DFT results

AlCoPt2 [P4/mmm, no. 123] by r²SCAN → electronic DOS in a window of about ±0.2 eV centered on the Fermi energy 0.461 states/eV per atom, mean Fermi velocity ⟨vF⟩ 3.530 10⁵ m/s, degree of spin polarisation around EF -55.99 %, largest atomic spin magnetic moment 2.000 μ_B
CuTa [Pmmn, no. 59] by rSCAN → electronic DOS in a window of about ±0.2 eV centered on the Fermi energy 0.431 states/eV per atom, mean Fermi velocity ⟨vF⟩ 4.652 10⁵ m/s
P2ScY2Zr [Immm, no. 71] by GGA-PBEsol → electronic DOS in a window of about ±0.2 eV centered on the Fermi energy 1.065 states/eV per atom, shear modulus (VRH average) 61.13 GPa, modulus of elasticity (Hill average) 152.1 GPa, νH 0.244, longitudinal sound speed in the polycrystalline material 5.898 km/s, transverse wave speed cT in a polycrystalline solid 3.434 km/s
Al3Cu2RhZr3 [P-62m, no. 189] by MS2 → electronic DOS in a window of about ±0.2 eV centered on the Fermi energy 0.763 states/eV per atom
Re2SSeTe2 [R3m] by TASK → electronic DOS in a window of about ±0.2 eV centered on the Fermi energy 0.446 states/eV per atom, degree of spin polarisation around EF 81.24 %, largest atomic spin magnetic moment 1.191 μ_B
GeSn [Pmm2, no. 25] by AM05 → electronic DOS in a window of about ±0.2 eV centered on the Fermi energy 0.068 states/eV per atom
wolfram (W) [Pm-3n, no. 223] by BEEF-vdW (remark: doubtful) → electronic DOS in a window of about ±0.2 eV centered on the Fermi energy 0.314 states/eV per atom
Hf2NiV3 [R-3m, no. 166] by r2SCAN+rVV10 → electronic DOS in a window of about ±0.2 eV centered on the Fermi energy 0.866 states/eV per atom
AlNiTi [P63/mmc, no. 194] by PBEsol+SOC → electronic DOS in a window of about ±0.2 eV centered on the Fermi energy 0.793 states/eV per atom
InMg7 [P-6m2, no. 187] by HSE → electronic DOS in a window of about ±0.2 eV centered on the Fermi energy 0.331 states/eV per atom
NiAuIn [Imma], +2% uniaxial strain along [010] by BLYP → electronic DOS in a window of about ±0.2 eV centered on the Fermi energy 0.368 states/eV per atom, total energy per atom referenced to zero strain 1.330 meV/atom, longitudinal stress in uniaxial tension (+) or compression (−) 1.091 GPa
AlHf2Ti [P4/mmm, no. 123] by r²SCAN → electronic DOS in a window of about ±0.2 eV centered on the Fermi energy 1.051 states/eV per atom, mean Fermi velocity ⟨vF⟩ 3.209 10⁵ m/s
PbSn [R-3m, no. 166], [1-100] axis strained by -3%, remaining dimensions unchanged by GGA-PBEsol → electronic DOS in a window of about ±0.2 eV centered on the Fermi energy 0.177 states/eV per atom, total energy per atom referenced to zero strain 6.028 meV/atom, longitudinal stress in uniaxial tension (+) or compression (−) -1.747 GPa
NbMo2Se2Te4 [P3m1], -3% biaxial strain in the (0001) plane by LDA → electronic DOS in a window of about ±0.2 eV centered on the Fermi energy 0.437 states/eV per atom
Ge2Ni6Si [P-62m, no. 189], under biaxial strain of +1% in the (0001) plane by r²SCAN → electronic DOS in a window of about ±0.2 eV centered on the Fermi energy 0.326 states/eV per atom
BPd [Cmcm, no. 63] by r2SCAN-L (remark: doubtful: it relaxed to a cell whose proportions differ from the given one's by over 8%) → electronic DOS in a window of about ±0.2 eV centered on the Fermi energy 0.355 states/eV per atom, mean Fermi velocity ⟨vF⟩ 6.399 10⁵ m/s
AgAu [I41/amd, no. 141] by GGA-PBEsol → electronic DOS in a window of about ±0.2 eV centered on the Fermi energy 0.278 states/eV per atom, mean Fermi velocity ⟨vF⟩ 11.78 10⁵ m/s, direction-averaged Drude plasma frequency 8.223 eV, free-carrier plasma energy in the ab plane 7.973 eV, ωp ∥ c 8.702 eV, ρ0λ averaged over transport directions 9.429 10⁻¹⁶ Ω m²; vs lab value: Au0.5Ag0.5 (alloy, Fm-3m): plasma energy 9.02 eV (film, Drude term of a Drude plus two-critical-point model)
BaC2Ru2 [I4/mmm, no. 139] by AM05 → electronic DOS in a window of about ±0.2 eV centered on the Fermi energy 0.453 states/eV per atom
MgNbZn2 [P4/mmm, no. 123] by r²SCAN → electronic DOS in a window of about ±0.2 eV centered on the Fermi energy 0.432 states/eV per atom, mean Fermi velocity ⟨vF⟩ 4.599 10⁵ m/s, direction-averaged Drude plasma frequency 4.284 eV, free-carrier plasma energy in the ab plane 4.034 eV, ωp ∥ c 4.744 eV, ρ0λ averaged over transport directions 15.06 10⁻¹⁶ Ω m²
CaCu2GeSi [I4mm] by OFR2 → electronic DOS in a window of about ±0.2 eV centered on the Fermi energy 0.307 states/eV per atom
TaMo4 [I4/m], +1.2% biaxial strain in the (001) plane by HSE → electronic DOS in a window of about ±0.2 eV centered on the Fermi energy 0.383 states/eV per atom, total energy per atom referenced to zero strain 7.911 meV/atom, average in-plane stress (tensile positive) 6.553 GPa
indium monobismuthide (InBi) [P4/nmm, no. 129], under biaxial strain of +2.4% in the (001) plane by HSE (remark: doubtful) → electronic DOS in a window of about ±0.2 eV centered on the Fermi energy 0.251 states/eV per atom, total energy per atom referenced to zero strain 6.649 meV/atom
Ag4LaMg2 [I4/mmm, no. 139] by GGA-PBEsol (remark: doubtful) → electronic DOS in a window of about ±0.2 eV centered on the Fermi energy 0.545 states/eV per atom
Ag2MgZn3 [P6/mmm, no. 191], cell parameters taken from MgPd2Zn3 by GGA-PBEsol → electronic DOS in a window of about ±0.2 eV centered on the Fermi energy 0.273 states/eV per atom, direction-averaged Drude plasma frequency 6.798 eV, free-carrier plasma energy in the ab plane 6.271 eV, ωp ∥ c 7.744 eV, ρ0λ averaged over transport directions 11.52 10⁻¹⁶ Ω m², (ρλ)_ab 12.89 10⁻¹⁶ Ω m²
Mo2PtAg [Pmm2] by LAK → electronic DOS in a window of about ±0.2 eV centered on the Fermi energy 0.505 states/eV per atom, mean Fermi velocity ⟨vF⟩ 4.517 10⁵ m/s
TiIr2In [P4/mmm], on the lattice of ScIr2In by GGA-PBEsol → electronic DOS in a window of about ±0.2 eV centered on the Fermi energy 0.650 states/eV per atom, mean Fermi velocity ⟨vF⟩ 3.335 10⁵ m/s, direction-averaged Drude plasma frequency 3.901 eV, free-carrier plasma energy in the ab plane 1.625 eV, ωp ∥ c 6.354 eV, ρ0λ averaged over transport directions 15.77 10⁻¹⁶ Ω m²
Cu2HgSe2Te2Ti [Fmm2, no. 42] by LDA → electronic DOS in a window of about ±0.2 eV centered on the Fermi energy 0.107 states/eV per atom
Ag4CuNCl2 [Immm] by BEEF-vdW → electronic DOS in a window of about ±0.2 eV centered on the Fermi energy 0.147 states/eV per atom
Mo2NiPt [Pmm2, no. 25] by HSE12s → electronic DOS in a window of about ±0.2 eV centered on the Fermi energy 0.517 states/eV per atom, mean Fermi velocity ⟨vF⟩ 4.886 10⁵ m/s
Ag3AsSe4 [P-43m, no. 215], under biaxial strain of -1.6% in the (111) plane by MGGAC → electronic DOS in a window of about ±0.2 eV centered on the Fermi energy 0.297 states/eV per atom
GdIr2Ga2 [I4/mmm], -2% uniaxial strain along [001] by HSE → electronic DOS in a window of about ±0.2 eV centered on the Fermi energy 0.374 states/eV per atom, degree of spin polarisation around EF -14.49 %, largest atomic spin magnetic moment 7.148 μ_B, total energy per atom referenced to zero strain 3.841 meV/atom, longitudinal stress in uniaxial tension (+) or compression (−) -3.316 GPa
CoCu2 [P-62m, no. 189] by r²SCAN → electronic DOS in a window of about ±0.2 eV centered on the Fermi energy 1.230 states/eV per atom, degree of spin polarisation around EF -73.49 %, largest atomic spin magnetic moment 1.829 μ_B